MgPbSnSe$_3$ (P3m1, No. 156) was studied in GGA-PBEsol, where its mean atomic volume equals 25.2 A^3/atom.

Within GGA-PBEsol, Si$_3$Ge$_5$ (Amm2, No. 38) is found to have a mean atomic volume of 23.1 A^3/atom.

Within r2SCAN meta-GGA, CaHfIrGa (F$\bar{4}$3m, No. 216) is found to have a mean atomic volume of 17.6 A^3/atom.

Within PET-OMAD-S+D3(BJ) (machine-learned potential), Zn$_5$S$_2$SeTe$_2$ (R3m, No. 160) is found to have a mean atomic volume of 22.5 A^3/atom.

Within SevenNet-0 (machine-learned potential), Pd$_2$Au$_2$Al (I4/mmm, No. 139) is found to have a mean atomic volume of 16.1 A^3/atom.

Within GGA-PBEsol, BaMnWO$_6$ (P312, No. 149) is found to have a mean atomic volume of 14.2 A^3/atom.

BaCu$_2$Al (Pmmn, No. 59) was studied in vdW-DF2, where its mean atomic volume equals 25.0 A^3/atom.

K$_2$SnI$_6$ (P2$_1$/c, No. 14) was studied in MACE-MPA-0 (machine-learned potential), where its mean atomic volume equals 44.7 A^3/atom.

Within GGA-PBEsol, Mg$_5$HfAu$_6$ (C2/m, No. 12) is found to have a mean atomic volume of 17.7 A^3/atom.

V$_{12}$Ir$_3$Rh (Fm$\bar{3}$, No. 202) was studied in r2SCAN meta-GGA, where its mean atomic volume equals 13.5 A^3/atom.

InGaTeS (Pm, No. 6) was studied in PET-OMAD-S+D3(BJ) (machine-learned potential), where its mean atomic volume equals 26.2 A^3/atom.

Within DFT-LDA, Cs$_2$K$_2$CdP$_2$ (R$\bar{3}$m, No. 166) is found to have a mean atomic volume of 37.1 A^3/atom.

Within MEAM (force field), NiCu (R$\bar{3}$m, No. 166) is found to have a mean atomic volume of 11.3 A^3/atom.

Ta3Nb2Mo (Cmmm) was studied in r2SCAN meta-GGA, where its mean atomic volume equals 17.6 A^3/atom.

Within r²SCAN+D3(BJ), Ta$_4$SeS$_{11}$ (Pm, No. 6) is found to have a mean atomic volume of 18.9 A^3/atom.

Mg$_2$NbSb$_3$ (Cmcm, No. 63) was studied in PET-OMat-S (machine-learned potential), where its mean atomic volume equals 24.4 A^3/atom.

Zr$_4$CoPd (P4/mcc, No. 124) was studied in r2SCAN meta-GGA, where its mean atomic volume equals 19.2 A^3/atom.

Ti$_3$Co$_2$Cu (P4/mmm, No. 123) was studied in GGA-PBEsol, where its mean atomic volume equals 13.1 A^3/atom.

In the lab, SiO2 (P6222) shows a volume of 13.23 Å³/atom (diffraction). SiO$_2$ (P6$_2$22, No. 180) was studied in MACE-MPA-0+D3(BJ) (machine-learned potential), where its mean atomic volume equals 13.8 A^3/atom.

Sc5Bi3SbTe (Cm) was studied in MACE-MPA-0 (machine-learned potential), where its mean atomic volume equals 26.7 A^3/atom.

Nb$_2$Co$_2$Cu (P4/mbm, No. 127) was studied in DFT-LDA, where its mean atomic volume equals 13.3 A^3/atom.

CaNi2P4 (Fddd) was studied in r²SCAN+rVV10, where its mean atomic volume equals 16.0 A^3/atom.

BaSrZn$_2$O$_4$ (Amm2, No. 38) was studied in rigid-ion Morse (force field), where its mean atomic volume equals 14.7 A^3/atom.

Within r²SCAN+D3(BJ), Pt2AuAg3 (P-3m1) is found to have a mean atomic volume of 16.1 A^3/atom.